At the r2SCAN level, CaMg5GaSn (C2/c) shows a DOS within ~0.4 eV of EF of 0.324 states/eV per atom, a G_VRH of 26.22 GPa, a Hill Young's modulus EH of 65.11 GPa, a ν_VRH of 0.241, a longitudinal sound velocity vl (polycrystalline) of 5.079 km s⁻¹ and a speed of sound (shear waves, polycrystal) of 2.965 km s⁻¹. At the HSE06 level, rhombohedral AuCa2P (R3m) shows a volume of 27.6 Å³/atom. At the LDA level, monoclinic C22H18N4O6S2 (P2_1/c) shows an orientationally averaged effective hole mass (harmonic average) of 4.808 m_e. At the GW (G₀W₀@HSE06) level, monoclinic Al3InBN5 (Cm) shows a theoretical band gap of 4.00 eV. According to PET-MAD-S 1.6 (machine-learned potential), monoclinic Bi6Y5La (C2/m) (-2.4% uniaxial strain along [100]) has a volume of 32.2 Å³/atom. At the r2SCAN level, CsNa2P (Fm-3m) shows an orientationally averaged effective hole mass (harmonic average) of 0.374 m_e, an elastic stiffness coefficient c11 of 49.60 GPa, an elastic stiffness coefficient c12 of 10.91 GPa and an elastic stiffness coefficient c44 of -1.46 GPa. According to PBEsol, tetragonal Ni4CoFe3 (P4/mmm) has a volume of 10.7 Å³/atom. At the MACE-MPA-0 (machine-learned potential) level, orthorhombic Cu3Ti2 (Cmcm) shows a min. optical phonon freq. at Γ (imag. as negative) of 77.93 1/cm. At the OFR2 level, orthorhombic Zn3IrTi4 (Pmmm) (remark: doubtful: it includes the strain energy of another functional's geometry) shows a ΔHf of -0.40 eV/atom. At the RPA@PBEsol level, monoclinic Mo2TaS4 (C2/m) (remark: doubtful: it includes the strain energy of another functional's geometry) shows a ΔHf of -0.89 eV/atom. At the MACE-MPA-0 (machine-learned potential) level, orthorhombic Cr2VHfN2 (Amm2) (remark: without LO-TO splitting) shows a highest Γ-point phonon frequency of 572 1/cm. At the PBEsol level, monoclinic ZnCu2SiSe2Te2 (C2) shows an electron effective mass of 0.06 m_e. According to r2SCAN, rhombohedral Ga3Ni4Mg (R-3m) has a DOS within ~0.2 eV of EF of 0.439 states/eV per atom. At the PBEsol level, orthorhombic Sn2Zn2Sr3 (Immm) (-3% biaxial strain in the (001) plane) shows a theoretical band gap of 0.00 eV. As measured, unstrained BeTe (zincblende, F-43m) has a density of 5.09 g/cm³ (calculated (X-ray) density). At the HSE06 level, B3 beryllium telluride (-1.2% uniaxial strain along [110]) shows a calculated density of 5.123 g/cm^3, a mean distance to the closest neighbouring atom of 2.427 Å, a shortest Be–neighbor distance in the first coordination shell of 2.427 Å, a maximum distance from Be to its first-shell neighbors of 2.437 Å and an average strain perpendicular to the loading direction of 0.236 %. According to r2SCAN, Co5Cu2 (C2/m) has a net spin moment of 1.30 μB per atom. At the PBEsol level, α-nickel molybdate (remark: doubtful) shows an orientationally averaged effective hole mass (harmonic average) of 3.465 m_e. According to PBEsol, orthorhombic W5Mn (Cmmm) (spins ferromagnetic) has a net spin moment of 0.22 μB per atom. According to HSE06, rhombohedral InSr (R-3m) (started as CuPt type) has a DOS within ~0.2 eV of EF of 0.700 states/eV per atom, a ⟨vF⟩ of 5.675 10⁵ m/s, an elastic stiffness coefficient c11 of 32.75 GPa, an elastic stiffness coefficient c12 of 15.44 GPa, an elastic stiffness coefficient c13 of 13.58 GPa and an elastic stiffness coefficient c33 of 66.48 GPa. At the PBEsol level, Ag4Cu3 (I4/mmm) shows a calculated density of 10.24 g/cm^3, a mean distance to the closest neighbouring atom of 2.612 Å, a lattice parameter a of 2.801 Å, a c-axis length of 25.70 Å and an average distance from the Ag site to its 14 nearest neighbors of 2.913 Å. At the LDA level, orthorhombic AuFe8 (Immm) (spins alternating (001) planes) (remark: doubtful: it includes the strain energy of another functional's geometry) shows a ΔE relative to the FM-initialized calculation of -39.44 meV per Fe atom. At the r2SCAN+D3(BJ) level, CBrN (Pmmn) shows a theoretical band gap of 5.40 eV. According to HSE06, Ni3Sb (I4/mmm) has an elastic stiffness coefficient c13 of 183.5 GPa, an elastic stiffness coefficient c33 of 208.1 GPa, an elastic stiffness coefficient c44 of 87.64 GPa, a ν_VRH of 0.394, a longitudinal sound velocity vl (polycrystalline) of 4.966 km s⁻¹ and a speed of sound (shear waves, polycrystal) of 2.080 km s⁻¹. In the lab, unstrained C8H8OS2 (P-1) shows a volume of 10.56 Å³/atom (123 K, diffraction). According to r2SCAN+D3(BJ)-ATM, triclinic C8H8OS2 (P-1) (+1.5% biaxial strain in the (001) plane) has a volume of 10.6 Å³/atom.